Calculated properties

AlB2-type Ni$_2$Th by MACE-MPA-0 (machine-learned potential) -> V/N 18.3 Å³ per atom; vs expt.: volume 17.50 Å³/atom (diffraction)